{"compound": "orthorhombic CaGa₂O₄ (calcium gallate)", "space_group": "Cmcm", "method": "r2SCAN+D3(BJ)-ATM", "mean atomic volume [A^3/atom]": 10.3, "experiment": "CaGa2O4 (P21/c): volume = 13.29 Å³/atom (diffraction)"}
{"compound": "Ta₂GaC MAX phase", "system": "under biaxial strain of -1.2% in the (0001) plane", "method": "r²SCAN", "mean atomic volume [A^3/atom]": 14.0}